Simulation summary

AlAs, (110) film, about 14 Å thick, with P for the outermost As by PBEsol → ionization potential 5.40 eV
diamond-cubic Ge (Fd-3m), (001) surface, 21.3 Å film, hydrogen-capped by PBE+D3(BJ) → electron affinity 3.88 eV
RuIr (P4/mmm), (110) surface plane, thickness t = 9.6 Å by LDA → density of states within about 0.2 eV of the Fermi level 1.329 states/eV per atom
Zr2Al (I4/mcm), (101) surface plane, thickness t = 8.5 Å by LDA → density of states within about 0.2 eV of the Fermi level 1.191 states/eV per atom
WSSe (P-3m1), neutral S vacancy, under +1.5% of biaxial strain in the (0001) plane (on the ordered crystal's own axes), 24-atom cell, from the pure elements by LDA (remark: doubtful: it includes the strain energy of another functional's geometry) → formation energy 3.98 eV
ScAlO3 (R3c), Mg substituting for Al, 1 in 8 by PBE → theoretical widest gap near the Fermi level 4.574 eV, theoretical gap between filled and empty levels 0.000 eV
epsilon-InSe, free-standing 2D crystal, 1L by r2SCAN+rVV10 (remark: doubtful: it includes the strain energy of another functional's geometry) → formation energy -0.60 eV/atom
bcc Fe (Im-3m), (001) surface, 12.6 Å film by PBEsol → magnetic moment 2.33 μB/atom
GeSi3 (C2) by PET-MAD-S 1.6 (machine-learned potential) → volume 18.9 Å³/atom
MoTaS4 (P-6m2), neutral Ta_Mo center, 24-atom supercell, referenced to the pure elements by PBE+rVV10L (remark: doubtful: it includes the strain energy of another functional's geometry) → formation energy -0.53 eV
Ta2Pt2S5ClSe2 (P3m1), far pair by LDA (remark: doubtful: it includes the strain energy of another functional's geometry) → interaction energy of the pair (negative for attraction) -1.121 eV
Al2CS (R3m), N_C center, site fraction 1/7 by LDA (remark: doubtful: it includes the strain energy of another functional's geometry) → substitution energy -2.61 eV
W4Mo (C2/m) by PBE → formation energy 0.00 eV/atom
Li6SbAsO8 (P2), neutral Li vacancy (site 4 of 6), 32-atom cell by PBEsol → mean outward shift of the defect site's first shell of neighbours 0.065 Å, largest shift of a host atom 0.102 Å
GaAl2As3 (C2/m) by PBE → density of states within about 0.4 eV of the Fermi level 0.438 states/eV per atom
Ba3ZrRu2O9 (P63/mmc), neutral Ru vacancy, 30-atom cell, from the pure elements by SCAN (remark: doubtful: it includes the strain energy of another functional's geometry) → formation energy 5.11 eV
rocksalt CdSe by PET-OMat-S (machine-learned potential) → volume 23.7 Å³/atom [experiment: CdSe (P63mc): volume 28.05 Å³/atom (diffraction)]
SnSi4C3Ge2 (P3m1), neutral Sn_C center (site 2 of 3), 30-atom host supercell by rev-vdW-DF2 → density of states within about 0.4 eV of the Fermi level 0.141 states/eV per atom
δ′-Ti2N (I41/amd), (110) surface plane, thickness t = 4.4 Å by PBE → work function 3.25 eV
RbKCl2 (P4/mmm), (110) surface, 12.5 Å film by MACE-MPA-0 (machine-learned potential) → surface energy 0.13 J/m2
PbSnO3 (Cmcm) by r2SCAN → lattice constant a 3.206 Å, lattice constant b 11.12 Å, lattice constant c 7.907 Å, density 8.807 g/cm³, mean distance to the nearest neighbour 2.160 Å, shortest distance between two atoms 2.095 Å [experiment: PbSnO3 (phase not stated): density 8.1 g/cm³]
CsRbF2 (P4/mmm) by HSE06@PBE → theoretical band gap 7.24 eV
InGaAl2N4 (P-42m), neutral In-on-Al antisite, 32-atom cell by PBEsol → mean outward shift of the defect site's first shell of neighbours 0.209 Å, largest shift of a host atom 0.209 Å
InAlO3 (R32), neutral F_i center, 40-atom host supercell by LDA → net spin moment of the cell 1 μB, largest spin moment on one atom 0.555 μB